Calculated properties

Compound	Symmetry	Case	Functional	Remark	Result	measured
zinc-blende MgSe	-	-	DFT-LDA	-	compression modulus 51 GPa	MgSe (Fm-3m): bulk modulus 62.8 GPa (powder, energy-dispersive X-ray diffraction under pressure)
CuCo4	Cm, No. 8	-	MEAM (force field)	-	compression modulus 194 GPa	-
La2FeTiO6	Fm-3m	-	r2SCAN meta-GGA	-	N(E) within ~0.2 eV of EF 0.237 states/eV per atom; spin polarization ratio near the Fermi energy -99.79 %; maximum atom-resolved spin moment 3.580 Bohr magnetons	-
AlB2	P6/mmm, No. 191	-	rSCAN	-	calculated Eg 0.00 eV	-
half-Heusler ZnLiN	-	-	DFT (PBE)	without LO-TO splitting	maximum zone-center phonon frequency (no LO-TO splitting) 463 cm-1	-
NaLiCr2F8	Immm	+1.6% biaxial strain in the (100) plane	DFT (PBEsol)	doubtful	orientationally averaged effective hole mass (harmonic average) 6.228 m0	-
Si2GeSn	P3m1, No. 156	-	GFN1-xTB (tight binding)	-	mean atomic volume 24.5 Å^3/atom	-
wurtzite InAs	P63mc	-	MACE-MPA-0 (machine-learned potential)	-	mean atomic volume 29.7 Å^3/atom	InAs (F-43m): volume 27.79 Å³/atom (diffraction)
LiInSe	P4/mmm, No. 123	-	DFT (PBE)	without LO-TO splitting	maximum zone-center phonon frequency (no LO-TO splitting) 273 cm-1	-
TlAsF6	R-3	-	HSE06 hybrid DFT	-	calculated Eg 5.89 eV	-
WTa2C3	P-3m1, No. 164	-	PET-OMat-S (machine-learned potential)	without LO-TO splitting	maximum zone-center phonon frequency (no LO-TO splitting) 640 cm-1	-
BeSiCTe	-	two-dimensional structure	RPBE+D3+SOC	doubtful	workfunction 4.49 eV	-
ZnO	Fm-3m, No. 225	in the NiO lattice	DFT (PBEsol)	-	mean nearest-neighbor separation 2.057 angstrom; ⟨dNN⟩ (Zn site, 6-fold coordination) 2.057 angstrom	-
Ti5C2N3	I4/mmm, No. 139	-	DFT (PBEsol)	-	cell parameter a 2.997 angstrom; cell length c 21.20 angstrom; density 5.329 g/cc; mean nearest-neighbor separation 2.113 angstrom; shortest C nearest-neighbour distance 2.107 angstrom; longest C bond length in the first coordination shell 2.127 angstrom	-
AlIn3Sc2N6	Pm, No. 6	+2% strain along the [100] axis, no transverse cell relaxation	r2SCAN meta-GGA	-	energy relative to the unstrained structure 4.910 meV per atom; uniaxial normal stress (compression negative) 7.089 GPa	-
In2Sc2YN5	Imm2, No. 44	(001) plane strained biaxially by +0.8%	DFT (PBEsol)	-	lowest Γ-point phonon frequency excluding acoustic modes (imaginary reported as negative) 97.93 cm-1	-
PtZrS2Se2	-	two-dimensional structure, in-plane strain: +1.6%, biaxial	r2SCAN meta-GGA	-	orientationally averaged effective hole mass (harmonic average) 0.776 m0	-
Ta2LuYO8	C2, No. 5	+3% strain along the [010] axis, no transverse cell relaxation	r2SCAN meta-GGA	doubtful	electron band mass 1.47 m0	-
AlGa2P3	I-4m2, No. 119	-	GW (G₀W₀@PBEsol)	-	calculated Eg (direct) 2.449 eV	-
SbGa2AlN4	P-42m	-	DFT (PBEsol)	-	formation energy from the elements -0.27 eV per atom	-
Sn4S5Se3	P3m1, No. 156	-	LDA (VWN)	doubtful: the gap is so narrow that the bands may be crossed or inverted	calculated Eg (direct) 0.555 eV	SnS1.25Se0.75 (alloy, P-3m1): optical gap 1.71 eV (300 K, piezoreflectance)
Co2EuSi2	I4/mmm, No. 139	(001) plane strained biaxially by -2%	DFT (PBE)	-	relative change in the (001) interplanar spacing 2.028 %	-
Ga2InN3	P6_3mc, No. 186	biaxially strained by -1.5% in the (0001) plane, cell otherwise fixed	HSE06@PBE	-	calculated Eg 1.57 eV	-
antiferroelectric orthorhombic HfPbO3	-	+1% strain applied along the [010] axis	DFT (PBE)	-	longest Hf bond length in the first coordination shell 2.184 angstrom; average strain perpendicular to the loading direction -0.298 %	-
Ti2ZrSr3O9	Cmmm, No. 65	-	DFT-LDA	without LO-TO splitting	maximum zone-center phonon frequency (no LO-TO splitting) 851 cm-1	-
alpha-Cr2O3	-	-	rigid-ion Morse (force field)	-	mean atomic volume 9.8 Å^3/atom	volume 9.64 Å³/atom (diffraction)
InAl	Fd-3m, No. 227	-	WC	-	N(E) within ~0.4 eV of EF 0.449 states/eV per atom	-
NbCrCSi	R3m, No. 160	-	DFT (PBEsol)	-	N(E) within ~0.2 eV of EF 0.920 states/eV per atom; average Fermi velocity 2.626 10⁵ m/s; spin polarization ratio near the Fermi energy -11.07 %; maximum atom-resolved spin moment 0.326 Bohr magnetons	-
WNb	Cmmm, No. 65	-	r2SCAN meta-GGA	-	lowest Γ-point phonon frequency excluding acoustic modes (imaginary reported as negative) 169.3 cm-1	-
BiInPCl	-	two-dimensional structure	DFT (PBE)	doubtful: the gap is so narrow that the bands may be crossed or inverted	calculated Eg (direct) 0.361 eV	-
Nb4HfC2N3	R-3m, No. 166	-	PET-MAD-S 1.6 (machine-learned potential)	-	lowest Γ-point phonon frequency excluding acoustic modes (imaginary reported as negative) 84.14 cm-1	-
SnSi2O6	C2, No. 5	(001) plane strained biaxially by -0.8%	DFT (PBE)	-	orientationally averaged effective hole mass (harmonic average) 2.919 m0	-